Simulation summary

Formula	Symmetry	System	Method	Remark	Result	lab value
Ga1 Ti1	P-1, No. 2	point defect Ga_i (q = 0), cell size N_atoms = 32	r2SCAN	-	average DOS within approximately ±0.4 eV of the Fermi level 0.665 states/eV per atom	-
Cu2HfSSe2	P-1	neutral Xe interstitial, 24-atom cell, from the pure elements	PBEsol	-	E_form 6.11 eV	-
Zr6PtSb2	P31m	As substituting for Sb, 1 in 12	r2SCAN	-	average DOS within approximately ±0.4 eV of the Fermi level 0.661 states/eV per atom	-
Al1 Cl3	-	point defect Sn_Al in a sheet, sublattice concentration 1/8	mBEEF	doubtful: it includes the strain energy of another functional's geometry	substitutional energy 3.42 eV	-
A15 Mo3Si	-	point defect Ni_Mo, sublattice concentration 1/24	HSE06	-	substitutional energy 1.51 eV	-
Cu1 Mg1 P1	P6_3/mmc, No. 194	point defect Ga_Mg, dopant: Ga, 5.56%	HSE06	-	average DOS within approximately ±0.4 eV of the Fermi level 0.079 states/eV per atom	-
(100)-oriented Cu1 Ga1 Sr1 Zn2 surface	Imm2, No. 44	d_slab = 8.5 Å	PBEsol	-	WF 3.48 eV	-
InAuAs2	C2/m	-	PBEsol	-	E_f -0.13 eV/atom	-
L12 MnNi3	-	-	PBEsol+DMFT	-	largest local d moment surviving at long times in the paramagnet 3.443 Bohr magnetons; largest instantaneous d-shell moment m_inst 3.622 Bohr magnetons	-
B1 Ba1 Bi1 O4	C2/m, No. 12	point defect O_i (q = 0), 42-atom simulation cell, with respect to the elemental phases	HSE06	-	E_form 0.80 eV	-
Sr1 Zn2	P6_3/mmc, No. 194	-	r2SCAN	-	E_f -0.20 eV/atom	-
(010)-oriented MnP-type IrSi surface	Pnma, No. 62	d_slab = 9.7 Å	r²SCAN+SOC	-	average DOS within approximately ±0.2 eV of the Fermi level 0.453 states/eV per atom	-
Hg4Zn2Se3S3	Cm	-	PET-MAD-S 1.6 (machine-learned potential)	-	volume 25.6 Å³ per atom	-
Ag2 Nb3 Se6 Te1	Amm2, No. 38	-	r2SCAN	-	average DOS within approximately ±0.4 eV of the Fermi level 0.396 states/eV per atom	-
Ge1 Si7	R-3m, No. 166	point defect Mg_Si (next to 6 Si), sublattice concentration 1/28	SCAN	-	substitutional energy -0.13 eV	-
BaCaZn	C2/m	-	PBEsol	without LO-TO splitting	maximum zone-center phonon frequency (no LO-TO splitting) 171 cm^-1	-
Ag7Cu2	C2/m	(100) surface, 8.6 Å film	HSE12s	doubtful: it includes the strain energy of another functional's geometry	surface energy γ 0.98 J/m2	-
Cu1 Ni1 Sb2	P-3m1, No. 164	-	MACE-MPA-0 (machine-learned potential)	-	volume 18.7 Å³ per atom	volume 18.26 Å³/atom (diffraction)
Mg2PtPd	Cmmm	-	PET-OMAD-S (machine-learned potential)	-	compression modulus 114 GPa	-
Mg2 Pt3 Zr1	P-3m1, No. 164	-	rev-vdW-DF2	-	average DOS within approximately ±0.4 eV of the Fermi level 0.492 states/eV per atom	-
MgAg2GeS4	I-4	(100) surface, 11.3 Å film	LDA	doubtful: it includes the strain energy of another functional's geometry	surface energy γ 0.68 J/m2	-
GaAl2N3	P4/nmm	O substituting for N (next to 5 Al and 1 Ga), 1 in 24	SOGGA	doubtful: it includes the strain energy of another functional's geometry	substitutional energy -1.19 eV	-
cubic spinel Ge3N4	-	point defect Re_Ge (6-fold site), sublattice concentration 1/12	r2SCAN	doubtful	substitutional energy 1.47 eV	-
BaSrBi2NiTe2O12	R3	-	r2SCAN	-	net magnetization 0.11 μB/atom	-
Br2 I2 Li1 Mn1 Na1	C2, No. 5	-	r2SCAN	-	average distance from I to its 3 nearest neighbors 2.940 Å; average distance from Br to its 3 nearest neighbors 2.645 Å	-
Hf4 N2 Si1	Cmcm, No. 63	point defect v_Si (q = 0), 42-atom simulation cell, with respect to the elemental phases	HSE06	doubtful: it includes the strain energy of another functional's geometry	E_form 2.07 eV	-
Al2 Cu4 Sc1 Zn1	P4/mmm, No. 123	point defect Sn_Al (8-fold site), sublattice concentration 1/8	LDA (VWN)	-	average DOS within approximately ±0.4 eV of the Fermi level 0.387 states/eV per atom	-
Al5 W2	P4/mbm, No. 127	point defect v_Al (q = 0) (site 2 of 2), cell size N_atoms = 42	HSE06	doubtful: a label or description may not fit the structure that was computed	average DOS within approximately ±0.4 eV of the Fermi level 0.362 states/eV per atom	-
Mg1 Pb1 Pd4 Sn1 Y1	C2/m, No. 12	-	PBEsol	-	E_f -0.68 eV/atom	-
Cr2 Ti1	Fd-3m, No. 227	-	r2SCAN	-	a-axis lattice constant 6.809 Å	a = 6.91 Å
Cd3 S1 Se2	Cc, No. 9	-	HSE06	-	volume 27.8 Å³ per atom	-
Fe5 Ni1	-	slab model of the (010) surface, approximately 15 Å thick, {110} in cubic notation, with chromium replacing the outermost iron	HSE06	doubtful: the result may owe much to the strain of another method's geometry	average DOS within approximately ±0.2 eV of the Fermi level 0.382 states/eV per atom; electron spin polarization in an energy window around EF -23.15 %; maximum local spin moment 3.179 Bohr magnetons	-